First-principles data

Ba2ZnGe2OS6 (space group P-421m) / DFT (r2SCAN) / volume 25.1 Å³/atom; vs lab value: volume = 24.96 Å³/atom (diffraction)
I$_{6}$LiV$_{2}$ (space group Fdd2) / r2SCAN+rVV10 / density 4.98 g/cm³ / cohesive energy 3.14 eV/atom / states at Fermi level 0.503 per eV per atom
LaNiGe (space group I41md) / DFT (r2SCAN) / volume 21.1 Å³/atom
Li$_{2}$MnSb (space group Fm-3m) / DFT (PBE) / energy of formation -0.08 eV/atom
FeSi$_{2}$W$_{2}$ (space group Immm) / DFT (r2SCAN) (remark: the magnetic order is undecided) / largest atomic moment 0.81 μB / magnetisation 0.10 T / size of the spin polarisation at Fermi level 27 % / lead of parallel spins over the best other order 1 meV per magnetic atom
Ge$_{2}$Mn$_{5}$Na$_{2}$O$_{10}$ (space group C2) / r2SCAN+U / computed band gap 0.99 eV
F$_{4}$OP$_{2}$S (space group Cmc2$_{1}$) / r2SCAN+D4 / net moment 0.00 μB/atom
Br$_{4}$H$_{2}$S (space group C2) / rev-vdW-DF2 / energy of formation -0.05 eV/atom
AlB$_{3}$O$_{6}$ (space group C2/c) / hybrid DFT (HSE06) / computed band gap 6.80 eV
Sc2TcO5 (space group C2/c) / DFT (r2SCAN) / volume 11.8 Å³/atom
K4OBr2 (space group I4/mmm) / DFT (PBE) / net moment 0.00 μB/atom
CsIKSn (space group F-43m) / r2SCAN+rVV10 / volume 48.9 Å³/atom
F$_{3}$V (space group I4$_{1}$32) / r2SCAN+U / volume 19.6 Å³/atom; vs lab value: F3V (R-3c): volume = 12.95 Å³/atom (diffraction)
scheelite-type BiNaO$_{8}$W$_{2}$ (space group I-4) / hybrid DFT (HSE06) / computed least direct gap 4.70 eV; vs lab value: BiNaO8W2 (alloy, I41/a): band gap = 3.5 eV (300 K, optical transmission)
Ag$_{2}$Br$_{6}$Ti (space group P-31m) / r2SCAN+rVV10 / computed least direct gap 1.18 eV
Ba$_{4}$MgO$_{5}$ (space group Cmc2$_{1}$) / DFT (r2SCAN) / volume 20.1 Å³/atom
AgBaYTe3 (space group Cmcm) / hybrid DFT (HSE06) / computed band gap 1.41 eV
AsIrK (space group P4/nmm) / optB86b-vdW / energy of formation -0.37 eV/atom
PbSe (space group R3c) / r2SCAN+rVV10 / computed band gap 1.23 eV; vs lab value: PbSe (cubic, Fm-3m): band gap = 0.28 eV (298 K)
SrSi2 (space group P6/mmm) / DFT (r2SCAN) / net moment 0.00 μB/atom
AsAuCs (space group Cmce) / hybrid DFT (HSE06) / computed band gap 1.06 eV
F$_{6}$NaP (space group Cmc2$_{1}$) / DFT (r2SCAN) / energy of formation -2.94 eV/atom
Cl$_{2}$Mg$_{2}$S (space group P-3m1) / evGW0 from r2SCAN / least direct gap by evGW0 6.78 eV
Ba2HgPb (space group Fm-3m) / r2SCAN+rVV10 / shear modulus 19 GPa / Young's modulus 47 GPa
As$_{3}$CZr$_{5}$ (space group P6$_{3}$/mcm) / DFT (r2SCAN) / volume 17.4 Å³/atom
CaKSb (space group P6$_{3}$/mmc) / r2SCAN+rVV10 / energy of formation -0.94 eV/atom
AlIRb$_{2}$S$_{2}$ (space group Ama2) / an optimally tuned hybrid (PBE-based) / tuned share of exact exchange at short range 56.5 % / spread of the Wannier function that it's tuned on 2.50 Å²
Mg$_{2}$N$_{2}$Zn (space group P3m1) / DFT (r2SCAN) / volume 11.3 Å³/atom
BrCa$_{2}$F$_{4}$Rb (space group P4mm) / r2SCAN+rVV10 / net moment 0.00 μB/atom
BrF$_{3}$RbSb (space group P-1) / DFT (PBE) / net moment 0.00 μB/atom
O$_{4}$SrY$_{2}$ (space group Cmcm) / DFT (r2SCAN) / density 5.26 g/cm³ / energy above competing phases 32 meV/atom / cohesive energy 6.65 eV/atom; vs lab value: O4SrY2 (Pnma): density = 5.28 g/cm³ (ceramic, 298 K, bulk density of sintered sample, 98.8% dense)
Mn3MoO6 (space group R-3m) / r2SCAN+U / largest atomic moment 4.02 μB / magnetisation 0.00 T / lead of parallel spins over the best other order -164 meV per magnetic atom